* Ga$_2$Al$_5$P$_7$ (R3m, No. 160): PET-OMat-S (machine-learned potential) bulk modulus B 80 GPa
* Mg$_2$Sc$_2$Li (I4/mmm, No. 139), +1% biaxial strain in the (100) plane: r²SCAN E(ε) − E(0) 0.839 meV per atom, mean in-plane normal stress in the tension-positive convention 0.671 GPa
* La6CuAuAl6Si4 (P-62m), +3% biaxial strain in the (0001) plane: r²SCAN volume 23 Å^3/atom
* AgCu$_2$AsSe$_4$ (P$\bar{4}$2m, No. 111): optB88-vdW electronic density of states near the Fermi level (within about 0.2 eV) 0.742 states/eV per atom
* YC$_2$ (C2/m, No. 12): PET-OMat-S (machine-learned potential) volume 13 Å^3/atom; vs measured: YC2 (I4/mmm): volume 13.95 Å³/atom (diffraction)
* Mg$_2$Ga$_2$S$_5$ (P$\bar{3}$m1, No. 164), -2% biaxial strain in the (0001) plane: r2SCAN+D3(BJ) E(ε) − E(0) 8.535 meV per atom, mean in-plane normal stress in the tension-positive convention -3.421 GPa
* Ba$_2$PdHg$_3$Ga$_4$ (P$\bar{4}$m2, No. 115), on the lattice of Ba2PdAu3Ga4: HSE12s calculated energy gap 0.0 eV
* Cd$_4$TaNbO$_9$ (P3c1, No. 158): PET-OMat-S (machine-learned potential) Hill-averaged shear modulus G$_H$ 36.05 GPa, Young's modulus (Voigt–Reuss–Hill average) 98.97 GPa, elastic stiffness c11 211.5 GPa, elastic stiffness c12 124.8 GPa, elastic stiffness c13 85.06 GPa, elastic stiffness c33 171.1 GPa
* Ag$_2$CdSiS$_3$Te (Cm, No. 8), +2.4% biaxial strain in the (001) plane, other dimensions held: HSE03 calculated energy gap 1.2 eV
* IrCo$_2$ (P$\bar{3}$m1, No. 164), +0.8% biaxial strain in the (0001) plane: MACE-MPA-0 (machine-learned potential) volume 13 Å^3/atom
* CuAgAl$_2$S$_2$Te$_2$ (C2, No. 5), P1 order with 50% unlike pairs: r²SCAN total energy with respect to the P1 configuration with 67% unlike-atom pairs 20.64 meV per atom
* Nb$_5$V$_2$ (R$\bar{3}$m, No. 166): PET-OMat-S (machine-learned potential) formation energy per atom 0.1 eV/atom